{"formula": "Ta4Pt", "sg": "I4/m", "xc": "PET-OMAD-S (machine-learned potential)", "E_form [eV per atom]": -0.3}
{"formula": "Ba3ZnInGe2", "sg": "C2/c, no. 15", "xc": "LDA", "remark": "doubtful: it includes the strain energy of another functional's geometry", "E_form [eV per atom]": -0.5}
{"formula": "In5AlAs3Sb3", "sg": "Amm2", "xc": "HSE06", "remark": "doubtful: it includes the strain energy of another functional's geometry", "E_form [eV per atom]": 0.0}
{"formula": "Ba2IrZn6", "sg": "P-3m1", "xc": "r2SCAN+SOC", "E_form [eV per atom]": -0.2}
{"formula": "kyanite (Al2SiO5)", "expt.": "formation enthalpy = -618.7 kcal/mol (kyanite, 298 K)", "xc": "HSE06", "E_form [eV per atom]": -3.1}
{"formula": "InGa2Al2P3Sb2", "sg": "C2, no. 5", "xc": "HSE06", "E_form [eV per atom]": -0.4}
{"formula": "Cd5S2Te3", "sg": "Imm2, no. 44", "xc": "HSE06", "E_form [eV per atom]": -0.6}
{"formula": "Cs2TaCl6", "sg": "P-3m1, no. 164", "expt.": "Cs2TaCl6 (Fm-3m): formation enthalpy = -1711 kJ/mol (single crystal, 298 K)", "xc": "MS1", "E_form [eV per atom]": -1.7}
{"formula": "RhSb", "sg": "Pnma, no. 62", "xc": "r2SCAN+SOC", "remark": "doubtful: it includes the strain energy of another functional's geometry", "E_form [eV per atom]": -0.5}
{"formula": "Cr3Mo3Ge2", "sg": "R32, no. 155", "xc": "PBEsol", "E_form [eV per atom]": -0.1}
{"formula": "K2MnH6", "sg": "Fm-3m, no. 225", "xc": "LDA", "remark": "doubtful: it includes the strain energy of another functional's geometry", "E_form [eV per atom]": -0.1}
{"formula": "HfTiV3Mo2", "sg": "C2/m, no. 12", "xc": "HSE06", "E_form [eV per atom]": 0.1}
{"formula": "LiBa4Bi3O12", "sg": "Im-3m, no. 229", "xc": "optB88-vdW", "remark": "doubtful: it includes the strain energy of another functional's geometry", "E_form [eV per atom]": -2.0}
{"formula": "TaV3Co2", "sg": "Fmm2, no. 42", "xc": "r2SCAN", "E_form [eV per atom]": 0.0}
{"formula": "Ti2TaSi4Ge2", "sg": "C2, no. 5", "xc": "r2SCAN+D3(BJ)", "E_form [eV per atom]": -0.5}
{"formula": "Ag3Sn", "sg": "P6_3/mmc, no. 194", "expt.": "Ag3Sn (Pmmn): formation enthalpy = -18.76 kJ/mol (298.15 K, solid-state EMF at 327-427 K)", "xc": "r2SCAN", "E_form [eV per atom]": 0.0}
{"formula": "Ag5Se", "sg": "P-62m", "xc": "AM05", "remark": "doubtful: it includes the strain energy of another functional's geometry", "E_form [eV per atom]": 0.0}
{"formula": "La3IrO7", "sg": "Cmcm, no. 63", "xc": "r2SCAN", "E_form [eV per atom]": -2.9}
{"formula": "Ca6Pt5Au", "sg": "Immm", "xc": "optPBE-vdW", "remark": "doubtful: it includes the strain energy of another functional's geometry", "E_form [eV per atom]": -1.0}
{"formula": "BiSbSSe2", "sg": "Pm, no. 6", "xc": "r2SCAN+D3(BJ)", "E_form [eV per atom]": -0.4}
{"formula": "Hf4NO", "sg": "P21/c", "xc": "r2SCAN", "E_form [eV per atom]": -1.6}
{"formula": "MgVI4", "sg": "P2/m", "case": "sheet, 1 layer", "xc": "rVV10", "E_form [eV per atom]": -1.0}
{"formula": "Cu2SnTeS2", "sg": "Cc", "xc": "PBEsol", "E_form [eV per atom]": -0.3}
{"formula": "CdZnSnPbAs4", "sg": "I-4, no. 82", "xc": "PBEsol", "E_form [eV per atom]": 0.0}
{"formula": "Pd2AuBi4", "sg": "R-3m, no. 166", "xc": "MACE-MPA-0 (machine-learned potential)", "E_form [eV per atom]": -0.2}
{"formula": "Cs2Tl3Cl5", "sg": "C2/m", "xc": "PBEsol", "E_form [eV per atom]": -1.4}
{"formula": "Al5N4P", "sg": "Imm2, no. 44", "xc": "r2SCAN", "E_form [eV per atom]": -1.3}
{"formula": "InGa2AlSe6", "sg": "C2/c, no. 15", "xc": "MACE-MPA-0+D3(BJ) (machine-learned potential)", "E_form [eV per atom]": -0.6}
{"formula": "BaSrCaRuO6", "sg": "F-43m", "xc": "SevenNet-0 (machine-learned potential)", "remark": "not the ground state", "E_form [eV per atom]": -2.2}
{"formula": "Zr2Pd2InSb", "sg": "I-42d, no. 122", "xc": "HSE06", "E_form [eV per atom]": -0.9}
{"formula": "Pt8Sb", "sg": "I4/mmm, no. 139", "xc": "HSE06", "remark": "doubtful: it includes the strain energy of another functional's geometry", "E_form [eV per atom]": -0.2}
{"formula": "Hf2TiN2", "sg": "C2/m, no. 12", "xc": "optB88-vdW", "remark": "doubtful: it includes the strain energy of another functional's geometry", "E_form [eV per atom]": -1.8}